| Compound | Symmetry | System | Theory | Volume [Å³/atom] | measured |
|---|---|---|---|---|---|
| Mo2 W3 | #69 | ε_[001] = +1.5%, uniaxial | DFT (LDA) | 15.4 | - |
| lead metastannate (PbSnO3) | #148 | - | DFT-PBEsol | 16.5 | PbSnO3 (Fd-3m): volume = 15.39 Å³/atom (diffraction) |
| B5 Ga1 P6 | #156 | biaxially strained by +3% in the (10-10) plane | DFT-PBEsol | 13.3 | - |
| Fe2NiB2 | P4/mbm | - | SevenNet-0 (machine-learned potential) | 8.5 | - |